## wolframite InTaO4 [P2/c]
DD-r2SCANH with spin-orbit coupling results
computed band gap: 6.22 eV

## InNbF6 [R-3, rhombohedral]
HSE06 results
computed band gap: 3.81 eV

## scheelite-type CaMoO4
HSE06 results
computed band gap: 4.87 eV
measured: band gap = 4.5 eV (tetragonal scheelite, single crystal, optical absorption)

## CeScSi-type GdTiGe
r2SCAN results
computed band gap: 0.00 eV